First-principles data

## KBe2BO3F2 in R32
r²SCAN results
static relative permittivity: 5.2

## Li₆TePo₂ in Immm
optB88-vdW results
ΔHf: -1.00 eV per atom

## AgAuZnGeSe₄ in I-4
HSE results
remark: doubtful: the cell and its end members may not have kept one structure
ΔE_mix vs. I-4 Ag₂ZnGeSe₄ and I-4 Au₂ZnGeSe₄: -2.428 meV per atom

## Na₂Be₂PAs in P-6m2
GGA-PBEsol results
atomic volume: 17.7 A^3/atom

## Ru₃Al₅ in Cmm2
PBEsol+DMFT results
long-time d-shell moment in the paramagnet (maximum over sites): 0.094 μB
maximum equal-time d-shell moment: 1.463 μB
quasiparticle mass renormalisation: 1.121

## CSe₂ in Cmce, under 1.5 GPa
HSE06+D3 results
density: 3.530 g/cc
average nearest-neighbor distance: 1.687 Å
smallest first-neighbour distance of carbon: 1.687 Å
maximum distance from C to its first-shell neighbors: 1.687 Å
relative change in volume ΔV/V0: -19.44 %

## NaBaSrO₆I in R3
r²SCAN results
bulk modulus: 49 GPa

## BaMg₂AsBi in P3m1
TASK results
me*: 0.39 m_0

## Cs2AuI in R-3m
SevenNet-0 (machine-learned potential) results
remark: without LO-TO splitting
highest optical phonon frequency at Γ: 52 cm⁻¹

## PdPt₃Ag₄ in C222
r²SCAN results
atomic volume: 16.1 A^3/atom

## AlFeB2O6 in R-3
PBEsol+U results
remark: not the ground state
calculated energy gap: 2.21 eV

## Nb₄ZnGeC₂ in P-6m2, lattice fixed to that of Nb₄AlGeC₂
r²SCAN results
average nearest-neighbor distance: 2.336 Å
⟨dNN⟩ (Zn site, 12-fold coordination): 3.024 Å

## SnHfO₃ in R3m
SevenNet-l3i5 (machine-learned potential) results
Debye temperature (elastic): 345.3 K

## Ti6MoSn in Pm-3
PET-MAD-S 1.6 (machine-learned potential) results
remark: without LO-TO splitting
highest optical phonon frequency at Γ: 294 cm⁻¹

## ZnTaVO6 in P1, +1% biaxial strain in the (001) plane
GGA-PBEsol results
unit-cell parameter a: 3.775 Å
cell length b: 5.371 Å
unit cell dimension c: 6.803 Å
density: 5.011 g/cc
average nearest-neighbor distance: 1.795 Å
smallest first-neighbour distance of zinc: 1.896 Å

## CoNi₃Pd₂ in P2/m
PBEsol+SOC results
electronic density of states near the Fermi level (within about 0.2 eV): 1.373 states/eV per atom
maximum atom-resolved spin moment: 1.863 μB
maximum magnitude of the site-projected orbital moment: 0.083 μB

## NaLiZrSe3 in C2/m, -1.6% biaxial strain in the (001) plane
HSE results
lowest ω_opt(Γ) (< 0 if imaginary): 66.26 cm⁻¹

## Rb₃CuI₂ in Immm, lattice fixed to that of Rb₃AuI₂
HSE03 results
remark: without LO-TO splitting
highest optical phonon frequency at Γ: 77 cm⁻¹

## Mo₂IrSi₃ in P4/mmm, +1% biaxial strain parallel to (110)
r²SCAN results
unit-cell parameter a: 2.998 Å
unit cell dimension c: 9.105 Å
density: 9.505 g/cc
average nearest-neighbor distance: 2.575 Å
smallest first-neighbour distance of iridium: 2.613 Å
maximum distance from Ir to its first-shell neighbors: 2.648 Å

## In₂Al₃As₂Sb₃ in R3m, -3% biaxial strain parallel to (0001)
TASK results
calculated Eg^dir: 1.187 eV

## RuPt in P-3m1
LDA results
atomic volume: 14.0 A^3/atom

## Ir₃PtSn₈ in Pm-3m
SevenNet-l3i5 (machine-learned potential) results
G_Hill: 16.52 GPa
VRH-averaged elastic modulus E: 47.05 GPa
second-order elastic constant C11: 133.4 GPa
second-order elastic constant C12: 87.97 GPa
second-order elastic constant C44: 13.33 GPa
Poisson's ratio νH in the Hill approximation: 0.424

## Mn₂CoGa in F-43m, +2.4% biaxial strain parallel to (111), zero out-of-plane strain
WC results
calculated energy gap: 0.00 eV
experimental value: unstrained Mn2CoGa (F-43m): band gap 0 eV (metallic, no gap)

## Pd₃AgCu₂ in P4/mmm
r²SCAN results
unit-cell parameter a: 2.964 Å
unit cell dimension c: 9.695 Å
density: 10.80 g/cc
average nearest-neighbor distance: 2.610 Å

## VPt₅ in Cmmm
PET-OMat-S (machine-learned potential) results
lowest ω_opt(Γ) (< 0 if imaginary): 88.30 cm⁻¹

## ordered BeTe₀.₇₅Se₀.₂₅ in Amm2
GGA-PBEsol results
direction-averaged optical dielectric constant: 6.912
directionally averaged long-wavelength refractive index: 2.629

## NaBiHf2O6 in Imm2, -1% uniaxial strain along [001]
HSE results
unit-cell parameter a: 5.787 Å
cell length b: 7.971 Å
unit cell dimension c: 5.704 Å
density: 8.646 g/cc
average nearest-neighbor distance: 2.114 Å
smallest first-neighbour distance of bismuth: 2.301 Å

## Zr₂CuSb₃ in P-4m2
HSE results
electronic density of states near the Fermi level (within about 0.2 eV): 0.308 states/eV per atom

## W in Im-3m, +1% uniaxial strain along [111]
r²SCAN results
electron-phonon resistivity at 300 K: 5.1 uOhm cm
experimental value: unstrained W (body-centered cubic, Im-3m): resistivity 5.5 μΩ cm

## MgNb2Ni3 in P4/mmm, on the lattice of MgNb2Ir3
WC results
electronic density of states near the Fermi level (within about 0.2 eV): 1.111 states/eV per atom

## AgLa₂C₃O₉F in P-6m2
GGA-PBEsol results
remark: doubtful: two programs disagree under PBEsol
me*: 0.80 m_0

## PdCoO₂ delafossite
WC results
electronic density of states near the Fermi level (within about 0.2 eV): 0.174 states/eV per atom
mean Fermi velocity ⟨vF⟩: 4.964 10⁵ m/s